When CdCl2-type nickel dichloride is calculated with HSEsol, the theoretical bandgap energy is 4.03 eV. Experimentally, NiCl2 (R-3m) has a band gap of 4.7 eV.
We ran r2SCANh on indium(III) antimonide-I (geometry: r2SCAN-rVV10) and found that its theoretical bandgap energy is 0.51 eV. Measurements on InSb (F-43m) find a band gap of 0.18 eV (cubic, 300 K).
When Li2In2SiSe6 in Cc is calculated with r2SCAN0, the theoretical bandgap energy is 3.48 eV. In experiments on it, the band gap is 2.54 eV (powder).
We ran HSEsol on SiI4 in Pa-3 and found that its theoretical bandgap energy is 3.89 eV.